First-principles data

Within HSE06, BaSr<sub>2</sub>S<sub>3</sub> in Immm is found to have a mass density of 3.659 g cm⁻³, an average nearest-neighbor distance ⟨d<sub>NN</sub>⟩ of 2.941 angstrom, a lattice parameter a of 4.269 angstrom, a b lattice parameter of 5.825 angstrom, a unit cell dimension c of 14.92 angstrom and an average distance from the Sr site to its 5 nearest neighbors of 2.905 angstrom.
Within SevenNet-l3i5 (machine-learned potential), KIrSe<sub>2</sub> in R3m is found to have a volume of 23.9 Å3/atom.
La<sub>2</sub>FeAlO<sub>6</sub> in I4/m was studied in PBEsol (remark: not the ground state; doubtful), where its CBM effective mass equals 1.92 m₀.
Within PBEsol, CaYLiS<sub>3</sub> in C2/m is found to have a CBM effective mass of 0.39 m₀.
Within PBEsol, ZrTi<sub>2</sub>Cu in P4/mmm is found to have a volume of 16.6 Å3/atom.
Within r2SCAN+rVV10, HfTiNbPd in Cmm2 is found to have a volume of 17.5 Å3/atom.
GePTe3 in R-3 (+3% biaxial strain in the (0001) plane) was studied in r2SCAN+D3(BJ) (remark: doubtful: it relaxed to a cell whose proportions differ from the given one's by over 8%), where its volume equals 33.4 Å3/atom.
Within LDA, CsNaCdSe<sub>2</sub> in I-4m2 is found to have a CBM effective mass of 0.17 m₀.
Within rVV10, Ga<sub>2</sub>Al<sub>3</sub>N<sub>3</sub>P<sub>2</sub> in R3m (5 GPa) is found to have a calculated VBM–CBM gap of 0.00 eV.
Zr<sub>2</sub>TaC<sub>2</sub>N in I4/mmm was studied in HSE06, where its formation energy equals -1.08 eV/atom.
SrGeTe<sub>2</sub> in R-3m was studied in SCAN0, where its calculated VBM–CBM gap equals 2.82 eV.
Within LDA, MgGeO<sub>3</sub> in P2<sub>1</sub>/m (+3.6% biaxial strain in (001), no Poisson relaxation) (remark: doubtful: the cell isn't fully relaxed) is found to have a mean in-plane stress σ<sub>∥</sub> (positive = tensile) of 9.750 GPa.
Within r2SCAN, majindeite (Mg<sub>2</sub>Mo<sub>3</sub>O<sub>8</sub>) (remark: doubtful: the cells may differ in a second way, such as a distortion that only some of them made, so their differences needn't come from the stated change) is found to have a lattice parameter a of 5.752 angstrom, a unit cell dimension c of 10.34 angstrom, a mass density of 5.207 g cm⁻³ and an average nearest-neighbor distance ⟨d<sub>NN</sub>⟩ of 1.970 angstrom. Experiment gives it a = 5.763, c = 9.877 Å (293 K, diffraction).
pyrochlore Lu<sub>2</sub>V<sub>2</sub>O<sub>7</sub> (3 GPa) was studied in r2SCAN, where its magnetization M equals 0.18 μB/atom. In experiments on Lu2V2O7 (Fd-3m), the net moment is 0.176 μB/atom (at 5 K, by magnetisation measurements, on a polycrystal).
Ta<sub>2</sub>W<sub>2</sub>Mo in I4mm (+3% axial strain along [100] at fixed cross-section) was studied in r2SCAN+SOC, where its DOS within ~0.2 eV of E<sub>F</sub> equals 0.512 states/eV per atom.
Within PBEsol, HfRuCuSi<sub>2</sub> in I-4m2 (+2.25% biaxial strain in (001), no Poisson relaxation) is found to have a lowest q = 0 optical phonon frequency ν<sub>opt</sub> (minus sign if imaginary) of 104.1 1/cm.
Hf<sub>5</sub>GaN<sub>4</sub> in I4/m (6 GPa) was studied in PBEsol, where its calculated VBM–CBM gap equals 0.00 eV.
Ba<sub>2</sub>MgSeO<sub>6</sub> in Fm-3m was studied in PBEsol, where its Poisson's ratio (Voigt–Reuss–Hill average) equals 0.242, its longitudinal wave speed c<sub>L</sub> in a polycrystal equals 6.103 km s⁻¹, its v<sub>t</sub> (polycrystal) equals 3.561 km s⁻¹ and its Debye characteristic temperature from elastic data equals 507.1 K.
K<sub>2</sub>CaCdSb<sub>2</sub> in P-4m2 was studied in PET-MAD-S 1.6 (machine-learned potential), where its bulk elastic modulus equals 22 GPa.
VPd<sub>2</sub>Au in P4/mmm was studied in SevenNet-l3i5 (machine-learned potential), where its formation energy equals -0.25 eV/atom.
chalcopyrite ZnGeSb2 in I-42d was studied in PBEsol, where its volume equals 28.1 Å3/atom.
Within vdW-DF-cx, SnGe2Si5 in P3m1 is found to have a DOS within ~0.2 eV of E<sub>F</sub> of 0.143 states/eV per atom.
Within HSEsol, Pb<sub>2</sub>ZnSn<sub>3</sub>S<sub>6</sub> in C2/m is found to have a volume of 23.4 Å3/atom.
CaMg6In2 in P4/mmm was studied in r2SCAN (remark: without LO-TO splitting), where its highest phonon wavenumber at q = 0 (without LO–TO splitting) equals 254 1/cm.
Fe6Ni3Si2Ge in Imm2 was studied in MS1, where its DOS within ~0.4 eV of E<sub>F</sub> equals 0.498 states/eV per atom, its spin polarization near the Fermi level equals -20.30 % and its largest local magnetic moment (spin contribution) equals 2.801 Bohr magnetons.
CaHgO<sub>2</sub> in R-3m (uniaxially strained by +3% along [11-20]) was studied in DD-r2SCANH, where its calculated minimum vertical band gap equals 5.264 eV.
MoRh in P4/mmm was studied in PBEsol+DMFT, where its largest local d moment surviving at long times in the paramagnet equals 0.111 Bohr magnetons, its largest instantaneous d-shell magnetic moment equals 1.776 Bohr magnetons and its ratio of the quasiparticle effective mass to the band mass equals 1.134.
Within optB88-vdW, MnCoRuSn in Pmmm (remark: doubtful: it includes the strain energy of another functional's geometry) is found to have a formation energy of 0.05 eV/atom.
Ca<sub>2</sub>Mg<sub>2</sub>SeS<sub>3</sub> in Amm2 was studied in r2SCAN, where its formation energy equals -1.94 eV/atom.
Rb2LiScF6 in Fm-3m was studied in PBEsol, where its formation energy equals -3.35 eV/atom.
Within PBEsol+DMFT, infinite-layer SrCuO2 in P4/mmm is found to have a largest local d moment surviving at long times in the paramagnet of 0.147 Bohr magnetons, a largest instantaneous d-shell magnetic moment of 0.747 Bohr magnetons and a ratio of the quasiparticle effective mass to the band mass of 1.558.
WSi2 in Fddd was studied in HISS, where its calculated VBM–CBM gap equals 0.00 eV. Experiment gives WSi2 (hexagonal, P6222) a band gap of 0.4 eV (film, thermal gap from intrinsic region above 800 K, metastable phase, sheet resistivity vs temperature).